DFT results

We ran r2SCAN on Pr2BiO2 in I4/mmm and found that its volume is 22.4 Å³ per atom. We ran HSE06 on a neutral tellurium antisite on the silver site (Te_{Ag}) (site 2 of 2) in Rb2Ag2ZrSe2Te2 in C2 (36-atom cell, chemical potentials of the pure elements) and found that its defect formation energy is 1.92 eV. We ran HSE06 on the (010) surface of Cu2TeSe3 in Cc (11.4 Å film) and found that its electron affinity (EA) is 3.99 eV. We ran r2SCAN on a gallium dopant on a palladium site (Ga_{Pd}) in Cu3Au-type Pd3Sn (sublattice concentration 1/24) and found that its unit-cell parameter a is 4.004 angstrom, its average nearest-neighbor distance at the 12-coordinate dopant site is 2.809 angstrom and its relative variation of the volume per atom is 0.090 %. When a niobium dopant on a tantalum site (Nb_{Ta}) in hexagonal TaB2 (sublattice concentration 1/8) is calculated with LDA (remark: doubtful: it includes the strain energy of another functional's geometry), the energy of substitution is -0.28 eV. We ran PET-OMat-S (machine-learned potential) on Be2Zn2CdSSe4 in Imm2 and found that its aggregate shear-wave velocity VS is 2.565 km/s and its ΘD (elastic) is 306.7 K. When Ni3C in R-3c is calculated with MS-B86bl, the density of states within about 0.4 eV of the Fermi energy is 0.615 states/eV per atom. When the (0 0 1) CaPd4Ge2 surface in P42/mnm (3.9 Å slab) is calculated with r2SCAN, the density of states within about 0.2 eV of the Fermi energy is 0.597 states/eV per atom. When the (10-11) SrAg2Te2 surface in P-3m1 (3.5 Å slab) is calculated with N12, the calculated band gap Eg is 0.96 eV. When the (010) surface of Cu2GeS3 in Fdd2 (5.6 Å film) is calculated with HSE12s, the calculated band gap Eg is 0.72 eV. Measurements on bulk Cu2GeS3 (Cc) find a band gap of 1.59 eV (exciton photoluminescence). When the (1 1 0) Fe5Pt4Pd surface in P4/mmm (7.6 Å slab) is calculated with LDA, the vacuum work function is 4.91 eV. When the (010) surface of TaW2Mo4 in Cm (7.9 Å film) is calculated with HSE12s, the density of states within about 0.2 eV of the Fermi energy is 0.742 states/eV per atom. We ran PBEsol on the (1 0 0) EuCoGe3 surface in I4mm (6.4 Å slab) and found that its vacuum work function is 4.07 eV. When the (0 1 0) MgY3Ir2RhZn2 surface in Amm2 (18.5 Å slab) is calculated with HSE06, the vacuum work function is 2.88 eV. When stibnite Sb2S3 in Pnma is calculated with r2SCAN+rVV10, the unit-cell parameter a is 11.47 angstrom, the b-axis lattice constant is 3.842 angstrom and the length of lattice vector c is 11.20 angstrom. In experiments on it, a = 11.314, b = 3.837, c = 11.234 Å (293 K, diffraction, on the paper's own axes). When PtCoAl3 in P21/m is calculated with PET-OMat-S (machine-learned potential), the G_VRH is 68.15 GPa, the Hill Young's modulus EH is 176.0 GPa, the highest phonon frequency at q = 0 for the cell used in the calculation is 371.6 cm^-1, the Poisson's ratio from the Hill-averaged bulk and shear moduli is 0.291, the longitudinal wave speed cL in a polycrystal is 5.587 km/s and the aggregate shear-wave velocity VS is 3.032 km/s. When InAlP2 in Pm is calculated with PBEsol+D3, the calculated largest gap near EF is 1.455 eV and the calculated energy separation between the highest filled and lowest empty states is 1.455 eV. When In0.5Al0.5P (zincblende random alloy, F-43m) is measured, the smallest direct gap is 2.6 eV (film, low-temperature optical absorption). We ran PBEsol on Zn8Se4Te3S in R3m and found that its electron band mass is 0.09 mₑ. When a neutral Sb vacancy (site 2 of 2) in Sr8BiSb5 in I-4 (28-atom cell, from the pure elements) is calculated with r2SCAN+SOC (remark: doubtful: it includes the strain energy of another functional's geometry), the defect formation energy is 1.03 eV. We ran PBEsol on the (11-20) Sc5C surface in R-3m (6.5 Å slab) and found that its density of states within about 0.2 eV of the Fermi energy is 1.501 states/eV per atom. When W substituting for Te (4-fold site) in Ga2Te5 in I4/m (1 in 20) is calculated with r2SCAN+rVV10, the energy of substitution is 2.97 eV. We ran AM05 on the (001) surface of LaZr2Sn in Cmcm (8.8 Å film) and found that its calculated band gap Eg is 0.00 eV. When the (1 1 0) MgZn3O4 surface in Cmcm (11.0 Å slab) is calculated with HSE06, the electron affinity (EA) is 3.17 eV. We ran HSE06 on CaLa2Ag2Al7 in R3m (remark: doubtful: it includes the strain energy of another functional's geometry) and found that its ΔH_mix relative to Ca3Ag2Al7 (R-3m) and La3Ag2Al7 (R-3m) is 3.618 meV/atom. We ran vdW-DF3-opt2 on a boron dopant on a gallium site (B_{Ga}) in tetragonal AgGaS2 (x_B = 12.5%) and found that its calculated largest gap near EF is 1.092 eV and its calculated energy separation between the highest filled and lowest empty states is 1.092 eV. In the lab, undoped AgGaS2 (I-42d) shows a band gap of 2.75 eV (298 K). We ran WC on MoRh4 in I4/m and found that its density of states within about 0.2 eV of the Fermi energy is 1.176 states/eV per atom. When a neutral Ag vacancy (site 2 of 2) in Pd5Ag4Zn in P4/mmm (40-atom cell) is calculated with PBEsol, the density of states within about 0.4 eV of the Fermi energy is 0.539 states/eV per atom. We ran r2SCAN on the (1 0 0) CrCu8 surface in I4/mmm (7.6 Å slab) and found that its mean nearest-neighbour (NN) spacing is 2.483 angstrom, its height difference between the highest and lowest nuclei in the film is 6.213 angstrom and its minimum nearest-neighbour distance is 2.434 angstrom. We ran LDA on an atomically thin sheet of TiTe2 in R-3m (number of layers: 2) and found that its density of states within about 0.2 eV of the Fermi energy is 0.477 states/eV per atom. When a neutral vacancy on the tellurium sublattice (V_{Te}) (site 2 of 2) in Ge6SSe3Te2 in P3m1 (36-atom cell, chemical potentials of the pure elements) is calculated with MACE-MPA-0 (machine-learned potential), the defect formation energy is 1.79 eV. When the (1 0 1) TaMoN surface in P4/nmm (5.7 Å slab) is calculated with PBEsol, the surface energy per unit area is 3.55 J/m^2. When the (11-20) CdHg3Te4 surface in R3m (11.5 Å slab) is calculated with r2SCAN, the surface energy per unit area is 0.18 J/m^2.